Calculated properties

LDA gives cubic CaF$_{2}$ a heat of formation of -4.20 eV per atom. In experiments on CaF2 (Fm-3m), the formation enthalpy is -1219.6 kJ/mol (fluorite, 298 K).

TM predicts that monoclinic Cd3STeSe [Cm] has a heat of formation of -0.46 eV per atom.

HSE06 gives trigonal Cd$_{2}$HgTe$_{4}$Zn [#156] a heat of formation of -0.51 eV per atom.

r2SCAN gives orthorhombic CdS$_{3}$TeZn$_{3}$ [#38] a heat of formation of -0.75 eV per atom.

r2SCAN predicts that TiCrRu2Ir4 [P4/mmm] has a heat of formation of -0.35 eV per atom.

PET-OMat-S (machine-learned potential) gives rhombohedral LiNZn [#160] a heat of formation of -0.19 eV per atom. In the lab, LiNZn (F-43m) shows a formation enthalpy of -137 kJ/mol (powder, high-temperature oxide melt drop solution calorimetry).

HSE06 predicts that NbTaW2Si2 [Fmm2] has a heat of formation of -0.40 eV per atom.

r2SCAN predicts that tetragonal Ga$_{2}$N$_{4}$SnZn [#82] has a heat of formation of -0.36 eV per atom.

LDA predicts that monoclinic Au$_{2}$GaO$_{6}$Sc [#10] (remark: doubtful: it includes the strain energy of another functional's geometry) has a heat of formation of -1.66 eV per atom.

rev-vdW-DF2 gives rhombohedral ordered BaS$_{0.25}$Se$_{0.75}$ [#166] (remark: doubtful: it includes the strain energy of another functional's geometry) a heat of formation of -2.17 eV per atom.

r2SCAN gives KTl3F4 [Pm] a heat of formation of -2.12 eV per atom.

r2SCAN gives hexagonal Nb$_{2}$P$_{3}$ [#187] a heat of formation of -0.79 eV per atom.

LDA gives tetragonal F$_{3}$K$_{2}$Na [#139] a heat of formation of -3.10 eV per atom.

SCAN predicts that rhombohedral GeSb$_{2}$SeTe$_{3}$ [#160] (remark: doubtful: it includes the strain energy of another functional's geometry) has a heat of formation of -0.10 eV per atom.

GAM gives orthorhombic IrSi$_{2}$ [#58] a heat of formation of -0.24 eV per atom.

r²SCAN+D3(BJ) gives La3LuAu4O4 [I4mm] a heat of formation of -2.39 eV per atom.

PET-MAD-S 1.6 (machine-learned potential) predicts that orthorhombic NNbS [#71] has a heat of formation of -0.85 eV per atom.

PET-OMat-S (machine-learned potential) gives tetragonal AuNiTi$_{2}$ [#99] a heat of formation of -0.38 eV per atom.

PBEsol gives rhombohedral InLiO$_{2}$ [#160] a heat of formation of -1.72 eV per atom.

vdW-DF-C09 gives tetragonal Au$_{4}$BrClK$_{6}$ [#139] a heat of formation of -0.84 eV per atom.

rVV10 gives Ga2Te4S [C2/m] a heat of formation of -0.16 eV per atom.

LDA gives TaGe2 [P6222] a heat of formation of -0.31 eV per atom.

r2SCAN gives tetragonal Ba$_{2}$S$_{2}$Se$_{2}$Zr [#139] a heat of formation of -2.21 eV per atom.

r2SCAN gives rhombohedral CaGeTe$_{2}$ [#166] a heat of formation of -0.89 eV per atom.

vdW-DF3-opt1 predicts that tetragonal Pd$_{2}$TaTi [#99] has a heat of formation of -0.48 eV per atom.

r2SCAN predicts that tetragonal Al$_{2}$CaS$_{4}$ [#111] has a heat of formation of -1.54 eV per atom.

PET-OMat-S (machine-learned potential) predicts that cubic AgAlAuY [#216] has a heat of formation of -0.55 eV per atom.

HSE06 gives hexagonal HfMoS$_{2}$Te$_{2}$ [#187] (remark: doubtful: it includes the strain energy of another functional's geometry) a heat of formation of -0.92 eV per atom.

optB88-vdW gives YScTe [P4/nmm] a heat of formation of -0.91 eV per atom.

HSE06 predicts that PdNiP [P-62m] has a heat of formation of -0.57 eV per atom.

PBEsol+D3(BJ) predicts that cubic H$_{6}$NaOsSc [#216] has a heat of formation of -0.49 eV per atom.

HSE06 predicts that hexagonal Al$_{3}$Rh [#194] (remark: doubtful: it includes the strain energy of another functional's geometry) has a heat of formation of -0.80 eV per atom.